formula	space group	case	expt.	functional	remark	result
ordered SnSe0.25Te0.75	P4/mmm	-	-	rSCAN	-	mean atomic volume 31 Å³/atom
MgAg2SnS4	P-42m	-	-	GGA-PBEsol	-	calculated direct band gap 0.424 eV
intermetallic Pd5Sn	C2/m	-	-	HISS	-	density of states N(E) averaged over approximately E_F ± 0.2 eV 0.307 states/eV per atom
InSb-IV	Cmcm	-	InSb (F-43m): volume 33.98 Å³/atom (diffraction)	r²SCAN-L	doubtful: it relaxed to a cell whose proportions differ from the given one's by over 8%	mean atomic volume 29 Å³/atom
AlGaCdSTeSe2	P1	-	-	GGA-PBEsol	-	one-third of the trace of the high-frequency dielectric tensor 7.255; mean long-wavelength refractive index 2.693
SrS4	C2/c	-	-	GGA-PBEsol	-	lowest Γ-point phonon frequency excluding acoustic modes (imaginary reported as negative) 43.68 cm^-1
NaNiTiS4	Cm	at 2.5 GPa	-	r²SCAN	-	mean atomic volume 19 Å³/atom
intermetallic Mg2TiAl	P4/mmm	-	-	r²SCAN	-	mass per unit volume 2.796 g/cm^3; mean nearest-neighbour (NN) spacing 2.891 Å; lattice parameter along the a axis 4.088 Å; unit-cell edge length c 4.387 Å; average of the 12 shortest interatomic distances from the Al site 2.962 Å
RbSrIrH6	F-43m	on the lattice of CsSrIrH6	-	r²SCAN	-	lowest Γ-point phonon frequency excluding acoustic modes (imaginary reported as negative) 71.99 cm^-1; one-third of the trace of the high-frequency dielectric tensor 3.166; mean long-wavelength refractive index 1.779; Δn (n_e − n_o) 0.000
chalcopyrite InCuTe2	-	-	volume 29.33 Å³/atom (diffraction)	r²SCAN	-	mean atomic volume 30 Å³/atom
AuCrO2	P63/mmc	-	-	HISS	not the ground state	maximum atom-resolved spin moment 2.650 μ_B
intermetallic La3Y	Pm-3m	-	-	GGA-PBEsol	-	bulk modulus B_0 32 GPa
intermetallic NbMo	Pm-3m	-	-	PET-OMAD-S (machine-learned potential)	-	mean atomic volume 16 Å³/atom
TiV2C2	Immm	-	-	r²SCAN	-	calculated bandgap energy 0.0 eV
intermetallic Zr6NiInGa	P-6	-	-	DFT-LDA	doubtful: it includes the strain energy of another functional's geometry	ΔE_mix vs. P-62m Zr6NiIn2 and P-62m Zr6NiGa2 -0.542 meV/atom
intermetallic Pt2Al3	P-3m1	-	formation enthalpy -475 kJ/mol (quoted from the de Boer and Pretorius compilations)	HSE	-	enthalpy of formation -1.2 eV per atom
Y3SbBi2	P-3m1	-	-	MS-PBEl	-	density of states N(E) averaged over approximately E_F ± 0.2 eV 0.143 states/eV per atom
MgSiP2	Cm	-	MgSiP2 (I-42d): volume 20.65 Å³/atom (diffraction)	r²SCAN+rVV10	-	mean atomic volume 21 Å³/atom
ZnMgSSe	P4/mmm	-	-	revTPSS	-	enthalpy of formation -1.0 eV per atom
Zr6CN5	R32	lattice fixed to that of Nb6CN5	-	GGA-PBEsol	-	e-ph resistivity at 300 K (I ∥ ab) 43.88 μΩ·cm; 300 K lattice-scattering resistivity along c 28.04 μΩ·cm; electron-phonon interaction constant lambda 0.675; 300 K electron mean free path 3.026 nm
palladium nickel germanide (PdNiGe)	P4/nmm	-	-	r²SCAN	-	(ρλ)_c 31.69 10⁻¹⁶ Ω m²
cubic SrCl2	-	-	volume 28.23 Å³/atom (diffraction)	PET-OMat-S (machine-learned potential)	-	mean atomic volume 29 Å³/atom
ordered In0.75Ga0.25Se	R3m	ε_biax = +1.5% in the (0001) plane	-	r²SCAN+D3(BJ)	-	strain energy per atom 3.489 meV/atom; mean in-plane stress σ_∥ (positive = tensile) 1.289 GPa
magnesium lead sulfide (Mg2PbS3)	P-3m1	-	-	PET-MAD-S 1.6 (machine-learned potential)	-	bulk modulus B_0 70 GPa